Computed values

Calculations on a nanosheet of ordered Hf0.5Zr0.5S2 (+1.5% biaxial strain in its plane) with LAK yield a conduction band minimum below the vacuum level of 5.07 eV.
With AM05, we obtain for Sn2Mn3Sc3 (P-6m2, No. 187) a net spin moment of 1.00 μ_B/atom.
When ZrSe2 (P-3m1) is measured, the smallest direct gap is 1.61 eV. With B3LYP, we obtain for zirconium(IV) selenide (P42/nmc, No. 137) a calculated minimum direct energy gap of 1.639 eV.
Measurements on unstrained PbSe (Fm-3m) find a volume of 28.71 Å³/atom (diffraction). Calculations on rock-salt PbSe (Fm-3m) (+1% biaxial strain in the (111) plane) with LAK yield a mean atomic volume of 32.0 Å^3/atom.
Calculations on a nanosheet of ordered Mg0.5Cd0.5Cl2 (+1.5% biaxial strain in its plane) with HSE06@PBE yield a VBM depth below vacuum of 8.92 eV.
Experiment gives MgSiN2 (wurtzite-derived orthorhombic, Pna21) a highest zone-centre phonon of 1026 cm⁻¹ (powder, Raman). Calculations on magnesium silicon nitride (R3m, No. 160) with DFT-PBE (remark: without LO-TO splitting) yield a highest phonon wavenumber at q = 0 (without LO–TO splitting) of 1030 cm⁻¹.
Experimentally, GaSr2SbO6 (I4/m) has a band gap of 3.52 eV (powder, 295 K, diffuse reflectance). Calculations on GaSr2SbO6 (Fm-3m, No. 225) with PW91 yield a calculated band gap Eg of 0.90 eV.
When MnBi (low-temperature phase, P63/mmc) at ambient pressure is measured, the saturation moment per atom is 1.98 μB. With revTPSS, we obtain for manganese bismuthide (P63/mmc, No. 194) (at 1.5 GPa) a net spin moment of 1.73 μ_B/atom.
With DFT-PBE, we obtain for GeSiN2O (P21, No. 4) (remark: doubtful) a direction-averaged hole mass mh (harmonic mean) of 7.835 m0.
With DFT-PBEsol, we obtain for ordered Ta0.5Nb0.5P (Imm2, No. 44) (+3% biaxial strain in the (100) plane) a maximum first-shell bond length around phosphorus of 2.562 Å and an ε⊥ (normal to the (100) plane) of -2.410 %.
Calculations on ordered In0.5Al0.5Te (R-3m, No. 166) with DFT-PBEsol (remark: doubtful: it includes the strain energy of another functional's geometry) yield a formation energy from the elements of -0.27 eV per atom.
Calculations on Hf4TaC2N3 (R-3m, No. 166) with DFT (LDA) yield a calculated band gap Eg of 0.00 eV.
Calculations on GeSi5 (P3m1, No. 156) (on the lattice of SnSi5) with DFT-PBEsol yield a ⟨dNN⟩ of 2.424 Å and an average distance from the Ge site to its 4 nearest neighbors of 2.454 Å.
With DFT-PBEsol, we obtain for cobalt orthotellurate (R3, No. 146) (remark: not the ground state; doubtful) a density of electronic states g(E) within roughly 0.2 eV on either side of the Fermi level of 0.919 states/eV per atom and a spin polarization P close to the Fermi level of -89.57 %.
Calculations on Ga3AlIn4P6As2 (Pm, No. 6) (-0.8% biaxial strain in the (001) plane) with DFT-PBE yield a calculated band gap Eg of 0.17 eV.
Calculations on MgPt6Li (P4/mmm, No. 123) (on the lattice of LiPt6Zn) with DFT-PBE yield a density of electronic states g(E) within roughly 0.2 eV on either side of the Fermi level of 0.696 states/eV per atom.
Calculations on Al2In2Ba (Imm2, No. 44) (+1.2% biaxial strain in the (001) plane) with PET-OMat-S (machine-learned potential) yield a strain energy of 1.571 meV/atom and an average in-plane stress (tensile positive) of 0.675 GPa.
Calculations on Pd2Pt2Ru3Mn (Pmmm, No. 47) with AM05 (remark: not the ground state) yield a density of electronic states g(E) within roughly 0.2 eV on either side of the Fermi level of 1.204 states/eV per atom, a spin polarization P close to the Fermi level of 19.59 % and a maximum site-projected spin moment of 1.933 μB.
With DFT-PBE, we obtain for Zr2BaSrO6 (P4/mmm, No. 123) a calculated minimum direct energy gap of 3.544 eV.
With PET-OMat-S (machine-learned potential), we obtain for Zn5HgSe2Te4 (P3m1, No. 156) a formation energy from the elements of -0.46 eV per atom.
With PET-OMat-S (machine-learned potential), we obtain for Pt2Co3Mn3 (P4mm, No. 99) (remark: not the ground state) a polycrystalline shear modulus in the Voigt-Reuss-Hill approximation of 70.89 GPa, a Young's modulus E in the Hill approximation of 183.5 GPa, a second-order elastic constant C11 of 205.7 GPa, a second-order elastic constant C12 of 117.1 GPa, a second-order elastic constant C13 of 119.6 GPa and a second-order elastic constant C33 of 213.7 GPa.
In experiments on WMoS2Se2 (alloy, P63/mmc), the optical gap is 1.74 eV (nanostructure, UV-Vis absorbance). Calculations on WMoS2Se2 (P-6m2, No. 187) with hybrid DFT (HSE06) yield a calculated minimum direct energy gap of 1.640 eV.
Calculations on Cd5PbS2Se4 (Cm, No. 8) with MACE-MPA-0 (machine-learned potential) yield a mean atomic volume of 30.4 Å^3/atom.
With DFT-PBEsol, we obtain for Al3P2As (P3m1, No. 156) a static dielectric constant of 10.9.
Calculations on wurtzite gallium monophosphide (P63mc, No. 186) (+1% biaxial strain in the (0001) plane) with PET-OMat-S (machine-learned potential) yield a strain energy of 2.482 meV/atom and an average in-plane stress (tensile positive) of 1.866 GPa.
Calculations on ordered Sn0.5Ge0.5Se (Pmc21, No. 26) with rev-vdW-DF2 yield a mean atomic volume of 25.3 Å^3/atom.
Calculations on ilmenite-type silver metaantimonate with DFT (r2SCAN) (remark: doubtful) yield a direction-averaged hole mass mh (harmonic mean) of 1.919 m0.
With DFT-PBE, we obtain for PdAu3 (C2/m) (+0.8% biaxial strain in the (100) plane) a density of electronic states g(E) within roughly 0.2 eV on either side of the Fermi level of 0.347 states/eV per atom and an average in-plane stress (tensile positive) of 1.216 GPa.
With PET-OMat-S (machine-learned potential), we obtain for Co2Mo (Fd-3m, No. 227) a polycrystalline shear modulus in the Voigt-Reuss-Hill approximation of 125.0 GPa, a Young's modulus E in the Hill approximation of 310.2 GPa, a second-order elastic constant C11 of 363.8 GPa, a second-order elastic constant C12 of 117.2 GPa, a second-order elastic constant C44 of 126.2 GPa and a Poisson's ratio (Hill) of 0.241.
Calculations on Ta2N (P-3m1) with DFT (r2SCAN) (remark: without LO-TO splitting) yield a highest phonon wavenumber at q = 0 (without LO–TO splitting) of 556 cm⁻¹.
Calculations on Cr2MoO9 (P4/mmm) with MACE-MPA-0 (machine-learned potential) yield a mean atomic volume of 13.6 Å^3/atom.
With HSE06@PBE, we obtain for α-gallium(III) arsenate (-1.6% uniaxial strain along [11-20]) a calculated band gap Eg of 5.14 eV.